Task: estimate the PBE+D3(BJ) result for hexagonal GaInSSe in P-6m2 ((0001) in-plane biaxial strain of -1%).
Answer: cell length a 3.767 angstrom, unit-cell parameter c 16.11 angstrom, density 4.958 g cm⁻³, average nearest-neighbor distance ⟨dNN⟩ 2.500 angstrom, shortest In–neighbor distance in the first coordination shell 2.606 angstrom and longest center-to-vertex distance in the In coordination polyhedron 2.776 angstrom

Q: What does GGA-PBEsol give for orthorhombic KBiHf2O6 (potassium bismuth hafnium oxide) in Amm2 (+1.5% (100) biaxial strain, out-of-plane dimension fixed)?
A: The average nearest-neighbor distance ⟨dNN⟩ is 2.138 angstrom, the shortest Hf–neighbor distance in the first coordination shell is 2.020 angstrom and the longest center-to-vertex distance in the Hf coordination polyhedron is 2.184 angstrom.

Q: What does SevenNet-l3i5+D3(BJ) (machine-learned potential) give for HfZrGe2O8 in I-4?
A: The Hill shear modulus is 86.56 GPa, the Young's modulus (Voigt–Reuss–Hill average) is 229.6 GPa, the single-crystal elastic constant C11 is 382.2 GPa, the single-crystal elastic constant C12 is 174.7 GPa, the single-crystal elastic constant C13 is 144.7 GPa and the single-crystal elastic constant C33 is 308.9 GPa.

Q: What does GGA-PBEsol give for orthorhombic RuPd2Ni3Si3 (ruthenium palladium nickel silicide) in Amm2?
A: The DOS within ~0.2 eV of EF is 0.459 states/eV per atom.

Task: estimate the DFT-LDA result for monoclinic strontium zinc tungstate ((001) in-plane biaxial strain of +2%).
Answer: V/N 12.3 Å³/atom
Experimentally, unstrained Sr2ZnWO6 (P21/c) has a volume of 12.52 Å³/atom (diffraction).

Task: estimate the GGA-PBEsol result for In6P3As2Sb in P-4m2 (-1.2% uniaxial strain along [110]).
Answer: E_strain 0.571 meV/atom and uniaxial stress (+ tensile, − compressive) -0.555 GPa

Q: What does GGA-PBEsol give for monoclinic In4NPAs2 in Cm ((001) in-plane biaxial strain of +0.8%)?
A: The E_strain is 0.830 meV/atom and the average in-plane stress (tensile positive) is 0.736 GPa.

Q: What does HSE give for zinc-blende AlP in F-43m?
A: The computed band-gap energy is 2.29 eV.
Experiment gives AlP (F-43m) a band gap of 2.41 eV (adamantine, 300 K).

Task: estimate the PBE+U result for rhombohedral CoAl2CrO6 (cobalt aluminum chromium oxide) in R3.
Answer: highest spin moment of any atom 2.930 μB

Task: estimate the GGA-PBE result for hexagonal Ca2CoGe3 (calcium cobalt germanide) in P6/mmm.
Answer: V/N 27.5 Å³/atom

Task: estimate the PET-OMAD-S (machine-learned potential) result for tetragonal strontium magnesium tungstate ((001) in-plane biaxial strain of -2%).
Answer: E_strain 7.700 meV/atom and average in-plane stress (tensile positive) -5.140 GPa

Q: What does GGA-PBE give for tetragonal RuSi2 (ruthenium silicide) in I4/mmm?
A: The density is 6.559 g cm⁻³, the average nearest-neighbor distance ⟨dNN⟩ is 2.506 angstrom, the cell length a is 3.243 angstrom, the unit-cell parameter c is 7.569 angstrom and the shortest Ru nearest-neighbor distance is 2.540 angstrom.

Q: What does SevenNet-0 (machine-learned potential) give for orthorhombic intermetallic Cu5NiSn2 in Pmm2 (remark: without LO-TO splitting)?
A: The maximum zone-center phonon frequency (no LO-TO splitting) is 209 1/cm.

Q: What does r²SCAN give for BaSrZrPbO6 in F-43m?
A: The density is 6.858 g cm⁻³, the average nearest-neighbor distance ⟨dNN⟩ is 2.262 angstrom, the cell length a is 8.434 angstrom and the mean bond length between the Pb site and its 6 nearest neighbours is 2.144 angstrom.

Task: estimate the GGA-PBEsol result for In3N2Sb in Imm2.
Answer: computed band-gap energy 0.00 eV

Task: estimate the HSE06@PBE result for monoclinic SnSSe in Cm ((100) in-plane biaxial strain of +2.4%).
Answer: computed smallest direct gap 1.323 eV